| formula | symmetry | case | theory | remark | result | experiment |
|---|---|---|---|---|---|---|
| Y5LiIn4 | P4/mmm, tetragonal | pressurized to 1 GPa | CHGNet 0.3.0 (machine-learned potential) | doubtful: it relaxed to a cell whose proportions differ from the given one's by over 8% | atomic volume 26.0 A^3/atom | - |
| BAl2P2As | P3m1 | - | SevenNet-0 (machine-learned potential) | - | atomic volume 18.7 A^3/atom | - |
| Cs2AuH5 | I4mm | -2% biaxial strain in the (001) plane | DFT-HSE06 | - | atomic volume 23.1 A^3/atom | - |
| CsBi2 | Fd-3m | - | MACE-MPA-0 (machine-learned potential) | - | modulus of rigidity (Hill average) 11.79 GPa; E_VRH 31.48 GPa; elastic constant C11 49.53 GPa; elastic constant C12 22.79 GPa; elastic constant C44 10.84 GPa; polycrystalline Poisson's ratio ν (Hill average) 0.335 | - |
| CdSnSi2O7 | C2, monoclinic | - | QSGW | - | strong optical absorption onset E_onset at 10 μm⁻¹ 8.046 eV; optical reflectance for 589 nm light 5.686 %; 589 nm refractive index 1.626; extinction coefficient k at 589 nm 0.000; 193 nm refractive index 1.772; extinction coefficient k at 193 nm 0.000 | - |
| Co3Cu2Pd2Ni | P-4m2 | - | DFT-r2SCAN | - | DOS near EF (about ±0.2 eV) 0.746 states/eV per atom; spin polarization around the Fermi energy -61.64 %; largest atomic spin magnetic moment 2.138 μ_B | - |
| Ba4Mg4AlGa3 | I4mm | -0.75% uniaxial strain along [110] | DFT-r2SCAN | - | mean ε_trans 0.272 % | - |
| PbGe3Si14C2 | Pm, monoclinic | biaxially strained by -1% in the (100) plane | DFT-r2SCAN | - | distance from Ge to its farthest first-shell neighbor 2.417 Å; out-of-plane strain ε⊥ for the (100) orientation 0.735 % | - |
| Al3Te2Se2 | C2/m, monoclinic | biaxially strained by -0.75% in the (100) plane | DFT-PBEsol | - | atomic volume 22.7 A^3/atom | - |
| TaSn2S4Se2 | C2/m, monoclinic | - | vdW-DF3-opt2 | - | calculated energy band gap 0.00 eV | - |
| IrCu6 | Fmmm, orthorhombic | - | DFT-PBEsol | without LO-TO splitting | highest phonon wavenumber at q = 0 (without LO–TO splitting) 261 1/cm | - |
| AlYAg2 | Fm-3m | - | DFT (LDA) | - | formation energy -0.42 eV atom⁻¹ | - |
| SrAgIn | P-62m, hexagonal | - | DFT-r2SCAN | - | calculated energy band gap 0.00 eV | - |
| Zr3GeO8 | I-42m, tetragonal | pressurized to 3 GPa | DFT-r2SCAN | - | hole eff. mass (directional harmonic avg.) 1.969 m_0 | - |
| In2Si2O7 (indium pyrosilicate) | P2_1/m, monoclinic | ε_[100] = +0.75%, uniaxial | DFT-r2SCAN | - | ΔE vs. the undeformed cell 0.249 meV per atom; longitudinal stress in uniaxial tension (+) or compression (−) 1.071 GPa | - |
| Ba2PrRuO6 | I4/mmm, tetragonal | - | DFT-HSE06 | - | largest atomic spin magnetic moment 1.548 μ_B | Ba2PrRuO6 (P21/c): ordered moment = 2.2 μB (for Pr, give or take 0.1, at 7 K, by neutron diffraction) |